Zr3Nb3Pt2 [R32] by PET-OMAD-S (machine-learned potential) -> transverse wave speed cT in a polycrystalline solid 2.523 km/s, Debye temperature from elastic wave velocities 320.2 K
Ru₅Pt₄ [I4/mmm, tetragonal], Au_Pt defect, 1 in 12 by PBEsol -> density of states within about 0.4 eV of the Fermi energy 0.971 states/eV per atom
Rh₁₄CuAl [P4/mmm, tetragonal], Cu_Rh[0] defect (site 2 of 5), 32-atom cell by HSE12s -> density of states within about 0.4 eV of the Fermi energy 0.798 states/eV per atom
InAlAsSb [Pmmn, orthorhombic], (100) facet, 17.5 Å film by HISS -> workfunction 4.21 eV
Ni₅Ge [Cmmm, orthorhombic] by r²SCAN -> a-axis lattice constant 3.556 Å, lattice parameter b 10.44 Å, c-axis lattice parameter 3.517 Å, density 9.315 g cm⁻³, ⟨dNN⟩ 2.467 Å, closest atom–atom distance 2.461 Å
Sr2Pd2Ga [Immm] by MACE-MPA-0 (machine-learned potential) -> lowest q = 0 optical phonon frequency ν_opt (minus sign if imaginary) 79.40 cm^-1
CaAu2GaAl [P4/nmm] by r²SCAN -> ΔHf -0.66 eV per atom
CaMgP2Se6, neutral Mg-on-Se antisite in a sheet, 30-atom cell by r²SCAN (remark: doubtful) -> conduction band minimum below the vacuum level 4.35 eV
WPt5 [Cmmm], (010) surface, 11.7 Å film by HSE12s -> workfunction 4.96 eV
ReOCl₄ [I4, tetragonal], N_O defect, 1 in 5 by TASK -> net μ_spin per cell 4 μB, maximum local spin moment 0.876 μB
pilsenite (Bi₄Te₃) [R-3m, rhombohedral], Cd_Bi defect (3-fold site), 1 in 16 by HSE06 -> calculated occupied-unoccupied gap 0.000 eV
Ni₅Ga₂Sb [I4/mmm, tetragonal], (100) facet, 3.7 Å film by HSE06 (remark: doubtful: the average over energy may be far from the value at the Fermi level itself, and can even change the other way) -> density of states within about 0.2 eV of the Fermi energy 0.344 states/eV per atom
CaRhP [P2₁3, cubic] by PBEsol -> density of states within about 0.4 eV of the Fermi energy 0.306 states/eV per atom, shear modulus (VRH average) 19.34 GPa, Young's modulus (Voigt–Reuss–Hill average) 54.55 GPa, stiffness matrix element C11 110.2 GPa, stiffness matrix element C12 97.09 GPa, stiffness matrix element C44 38.27 GPa
Al₅NP₃As [Imm2, orthorhombic], (010) facet, 7.5 Å film by HSE06 -> calculated energy gap 1.77 eV
Ba₂Pt₃, (110) film, about 7 Å thick, with Ni for the outermost Pt by r²SCAN -> density of states within about 0.2 eV of the Fermi energy 0.545 states/eV per atom
thallium nitrite [P3₁21, trigonal], (10-10) facet, 11.1 Å film by HSE12s -> calculated direct band gap 3.477 eV
LaPt3Al2 [P6/mmm], Sn substituting for Al, 1 in 12 by r2SCAN+SOC -> density of states within about 0.4 eV of the Fermi energy 0.361 states/eV per atom
Ga5NP4 [Imm2], (100) surface, 3.7 Å film by r²SCAN -> calculated energy gap 2.38 eV
Bi₂InS₄I [C2/m, monoclinic] by MACE-MPA-0 (machine-learned potential) -> ΔHf -0.47 eV per atom
LaPd₅Ag₂ [I4/mmm, tetragonal], (100) facet, 8.3 Å film by r²SCAN -> ⟨dNN⟩ 2.781 Å, film thickness measured between the outermost atomic centers 6.649 Å, closest atom–atom distance 2.724 Å
Hf₂CoAu [P2₁/m, monoclinic], (100) facet, 10.0 Å film by HSE06 -> workfunction 4.33 eV
Cs₂BiF₆ [P-3m1, trigonal], (10-10) facet, 22.4 Å film by vdW-DF3-opt1 -> workfunction 5.28 eV
ThPt₂B₂C [I4/mmm, tetragonal] by r²SCAN -> calculated energy gap 0.00 eV; vs measured: band gap = 0 eV (a metal, no gap)
K₄H₃F [I4/mmm, tetragonal], V_F[0] defect, 32-atom cell by mBJ -> net μ_spin per cell 1 μB, maximum local spin moment 0.007 μB